Simulation summary

[DFT-PBEsol] cubic ZnOsYLu [F-43m] (remark: without LO-TO splitting): highest zone-center phonon = 186 cm-1
[PBE+D3(BJ)] BiSbSe3 [C2/m]: formation energy = -0.29 eV/atom
[TPSS] CsCl-type RuSi [Pm-3m]: density of states within about 0.2 eV of the Fermi level = 0.120 states/eV per atom, energy relative to the P213 structure = -32.27 meV/atom
[DFT (LDA)] trigonal Al5Cu2Ag5 [P3m1], +4.5% shear strain between [1-100] and [11-20]: density of states within about 0.4 eV of the Fermi level = 0.329 states/eV per atom
[GFN1-xTB (tight binding)] wurtzite GaAs [P63mc]: shear modulus (Hill average) = 28.62 GPa, Young's modulus (Hill average) = 72.96 GPa, elastic constant C11 = 96.65 GPa, elastic constant C12 = 36.66 GPa, elastic constant C13 = 25.77 GPa, elastic constant C33 = 116.2 GPa [measured: GaAs (F-43m): shear modulus 48.7 GPa, Young's modulus 118 GPa]
[SCAN] GaS, sheet: electron affinity = 3.61 eV
[DFT-r2SCAN] ZrTi2NbSi8 [Pm], +2% uniaxial strain along [100], other dimensions held: theoretical band gap = 0.00 eV
[DFT-PBEsol] ZrTiNb2N4 [R3m], -2% biaxial strain in the (0001) plane (remark: doubtful): energy relative to the unstrained cell = 13.15 meV/atom
[DFT-r2SCAN] monoclinic TaNb2TiC4 [P2/m]: volume = 11.0 Å³/atom
[SevenNet-l3i5 (machine-learned potential)] orthorhombic Ti2ZrHfN4 [Pmmm], +1.2% biaxial strain in the (100) plane: energy relative to the unstrained cell = 4.685 meV/atom, mean in-plane stress, positive in tension = 5.627 GPa
[rev-vdW-DF2] trigonal GeBi3SbTe7 [P3m1]: hole mass (harmonic mean over directions) = 0.071 m_e
[PET-OMAD-S (machine-learned potential)] trigonal Ga3N2P [P3m1], +1.2% biaxial strain in the (0001) plane: energy relative to the unstrained cell = 3.033 meV/atom, mean in-plane stress, positive in tension = 2.873 GPa
[PW91] trigonal Nb2C [P-3m1]: formation energy = -0.55 eV/atom [measured: Nb2C (phase not stated): formation enthalpy -190 kJ/mol (298 K)]
[DFT (LDA)] trigonal Ge2Ga2S5 [P-3m1]: volume = 18.2 Å³/atom
[DFT-PBEsol] hexagonal Fe2Y [P63/mmc], +2.25% biaxial strain in the (0001) plane: volume = 15.6 Å³/atom
[WC] trigonal NiPt2Co [P3m1]: density of states within about 0.2 eV of the Fermi level = 1.158 states/eV per atom, mean Fermi velocity = 3.208 10⁵ m/s, spin polarisation near the Fermi level = -64.91 %, largest spin moment on one atom = 1.964 μB
[DFT-PBE] MnFe2CoPt2 [P2/m] (remark: doubtful): magnetic moment = 1.97 μB/atom
[DFT-PBEsol] LuAlO3 [R3c], +1.6% biaxial strain in the (0001) plane, other dimensions held: theoretical band gap = 4.76 eV
[DFT-PBEsol] monoclinic Pb3Sb [Pm]: lowest optical phonon at the zone centre (negative if imaginary) = 14.21 cm⁻¹
[DFT-PBE] hexagonal Cd2HgS3 [P63mc]: volume = 26.4 Å³/atom
[DFT-PBEsol] tetragonal GeSb2Te4 [I-4m2], at 0.5 GPa: volume = 30.4 Å³/atom
[GW (G₀W₀@PBE)] orthorhombic TlYBr4 [Cmmm]: theoretical smallest direct gap = 4.729 eV
[PET-OMAD-S (machine-learned potential)] Nb4VC5 [R-3m]: volume = 10.6 Å³/atom
[PBE0+D3(BJ)] monoclinic Nb2O5 [P2/m]: theoretical band gap = 3.79 eV [measured: band gap 3.1 eV (monoclinic, powder, diffuse reflectance spectroscopy)]
[DFT-PBEsol] stannite-type SnFeCu2Se4, -1% uniaxial strain along [110]: mean transverse strain = 0.357 %
[GFN1-xTB (tight binding)] orthorhombic Al4P3As [Amm2], -3.6% biaxial strain in the (001) plane: energy relative to the unstrained cell = 18.66 meV/atom, mean in-plane stress, positive in tension = -4.076 GPa
[DFT-r2SCAN] trigonal Co6TiGe3Si3 [P3m1], -3% biaxial strain in the (0001) plane: density of states within about 0.4 eV of the Fermi level = 0.586 states/eV per atom, spin polarisation near the Fermi level = 0.67 %, largest spin moment on one atom = 0.605 μB
[DFT-PBEsol] orthorhombic PbSn2Si5 [Cmm2]: formation energy = 0.23 eV/atom
[GW (G₀W₀@PBE)] trigonal AlInN2 [P3m1]: theoretical smallest direct gap = 2.036 eV [measured: Al0.5In0.5N (alloy, wurtzite, P63mc): optical gap 2.56 eV (film, sputtered on sapphire, degenerate n-type 10^20-10^21 cm-3, Burstein-Moss shifted)]
[DFT-PBEsol] rhombohedral GaInAl2O6 [R3]: theoretical band gap = 3.28 eV
[PBE+D3(BJ)] WReS3Se [P3m1]: volume = 17.8 Å³/atom
[r²SCAN+rVV10] hexagonal MoWSe4 [P-6m2], +1.2% biaxial strain in the (0001) plane: energy relative to the unstrained cell = 4.417 meV/atom, mean in-plane stress, positive in tension = 2.762 GPa